DFT results

GFN1-xTB (tight binding) predicts that NbMo2S3Se3 (space group #156) (remark: doubtful: it relaxed to a cell whose proportions differ from the given one's by over 8%) has a lowest optical phonon at the zone centre (negative if imaginary) of 14.95 cm⁻¹. LDA predicts that AgCuS (space group #63) (ε_biax = -3.6% in the (010) plane, all other strains zero) (remark: doubtful: it relaxed to a cell whose proportions differ from the given one's by over 8%; without LO-TO splitting) has a highest zone-center phonon frequency of 375 cm⁻¹. PBE+D3 gives BeGeAs2 (space group R3m) a density of states at the Fermi level of 0.047 states/eV per atom. As measured, GeBi2Te4 (alloy, R-3m) has a formation enthalpy of -114 kJ/mol (quantitative DTA). AM05 gives GeBi2Te4 (space group #119) a formation energy of -0.1 eV per atom. WC predicts that Pb2AlNbO6 (space group #123) (remark: doubtful: it includes the strain energy of another functional's geometry) has a formation energy of -2.2 eV per atom. MACE-MPA-0 (machine-learned potential) gives Ti4CN3 (space group C2/m) (+1% biaxial strain in the (010) plane) a volume of 10 Å³ per atom. PBEsol gives L12 Pt3Sn (space group #221) (P = 5 GPa) a density of states within about 0.2 eV of the Fermi level of 0.296 states/eV per atom and a mean Fermi velocity of 3.170 10⁵ m/s. rev-vdW-DF2 predicts that cubic Rb2Te has a mean electron effective mass of 0.28 electron masses.